DFT results

With DFT (LDA), we obtain for orthorhombic YZr2Ni3Al3 [Imm2, #44] (+2.4% (001) biaxial strain) an average DOS within approximately ±0.4 eV of the Fermi level of 0.640 states/eV per atom.
With DFT-PBE, we obtain for a sheet of GaSbSeTe2 (remark: doubtful) a VBM depth below vacuum of 5.01 eV.
Calculations on hexagonal ScTi6Mo [P-6m2, #187] with DFT-PBEsol yield a cell volume per atom of 17.0 A^3/atom.
Calculations on ZrTiO4 [P-4m2] with DFT-HSE06 yield a computed direct band gap of 3.936 eV. As measured, ZrTiO4 (alloy, Pbcn) has a band gap of 3.65 eV (diffuse reflectance at room temperature).